With DFT (PBEsol), we obtain for Pd<sub>5</sub>PbSb (P4/mmm, no. 123) a volume of 17.4 Å³ per atom.
Calculations on C3H9ClSn (P21/m) (at 2 GPa) with rVV10 yield a volume of 10.0 Å³ per atom.
With CHGNet 0.3.0 (machine-learned potential), we obtain for RbCrTe<sub>2</sub>O<sub>8</sub> (P-3, no. 147) a volume of 18.1 Å³ per atom.
With DFT (r2SCAN), we obtain for Zr2CrWTa4C8 (P-1) (-3% biaxial strain in the (001) plane) a volume of 10.8 Å³ per atom.
With PBEsol+D3, we obtain for CO2-III (Cmce) a volume of 12.5 Å³ per atom. Measurements on CO2 (Pa-3) find a volume of 14.82 Å³/atom (150 K, diffraction).
Calculations on RbCuMnTe<sub>2</sub> (I-4m2, no. 119) (+1.2% [001] uniaxial strain) with MACE-MPA-0 (machine-learned potential) yield a volume of 30.0 Å³ per atom.
With DFT (r2SCAN), we obtain for HfGeO<sub>4</sub> (Cmmm, no. 65) ((100)-plane biaxial strain: -3.6%) a volume of 10.3 Å³ per atom. In the lab, unstrained HfGeO4 (I41/a) shows a volume of 10.34 Å³/atom (diffraction).
With DFT (PBEsol), we obtain for Nb4GaC3 (P63/mmc) (+1.6% biaxial strain in the (0001) plane) a volume of 12.8 Å³ per atom.
Calculations on FeInF<sub>6</sub> (R-3m, no. 166) with SevenNet-l3i5 (machine-learned potential) (remark: not the ground state) yield a volume of 11.6 Å³ per atom.
Calculations on Zr2SnTiTe8 (C2/m) (+3% biaxial strain in the (001) plane) with r²SCAN+D3(BJ) yield a volume of 32.4 Å³ per atom.
Calculations on Mn<sub>2</sub>AlB<sub>2</sub> MAB phase (-2% [001] uniaxial strain) with HISS (remark: doubtful: the run may have ended in a false, metastable or unconverged electronic or spin state) yield a volume of 8.8 Å³ per atom. Measurements on unstrained Mn2AlB2 (Cmmm) find a volume of 9.35 Å³/atom (diffraction).
Calculations on CoAl (R-3m, no. 166) with DFT (LDA) yield a volume of 11.5 Å³ per atom.
With SevenNet-l3i5 (machine-learned potential), we obtain for PuNi<sub>3</sub> (R-3m, no. 166) a volume of 14.3 Å³ per atom. When PuNi3 (R-3m) is measured, the volume is 14.64 Å³/atom (diffraction).
Calculations on Cs4BiPO5 (Cm) with DFT (PBEsol) yield a volume of 25.3 Å³ per atom.
Calculations on Ga<sub>5</sub>P<sub>3</sub>As<sub>2</sub> (C2, no. 5) with GFN1-xTB (tight binding) yield a volume of 23.0 Å³ per atom.
With rMS-RPBEl, we obtain for PbCd<sub>2</sub>Se<sub>2</sub>Te (P3m1, no. 156) a volume of 26.9 Å³ per atom.
Calculations on C2Si5 (R3m) with DFT (PBEsol) yield a volume of 13.3 Å³ per atom.
Calculations on Ti3V2C3N2 (I4/mmm) with DFT (PBEsol) yield a volume of 9.2 Å³ per atom.
Calculations on Ba2Cu2Cd2Te5 (P1) (P1 order with 56% unlike pairs) with DFT (PBEsol) yield a volume of 30.3 Å³ per atom.
Calculations on C<sub>4</sub>H<sub>5</sub>N<sub>3</sub>O<sub>5</sub> (P-1, no. 2) with r²SCAN+D3(BJ) yield a volume of 9.4 Å³ per atom. Measurements on C4H5N3O5 (P-1) find a volume of 9.84 Å³/atom (170 K, diffraction).
Calculations on Rh<sub>5</sub>Cu<sub>2</sub> (Immm, no. 71) with DFT (PBEsol) yield a volume of 13.0 Å³ per atom.
With PET-OMAD-S (machine-learned potential), we obtain for Ru<sub>3</sub>Ir (P3m1, no. 156) ((0001)-plane biaxial strain: -2.4%) a volume of 13.0 Å³ per atom.
Calculations on InSeCl<sub>7</sub> (P1, no. 1) (P = 4 GPa) with rev-vdW-DF2 yield a volume of 23.5 Å³ per atom.
Calculations on VTaS<sub>4</sub> (P-1, no. 2) with DFT (PBEsol) yield a volume of 17.4 Å³ per atom.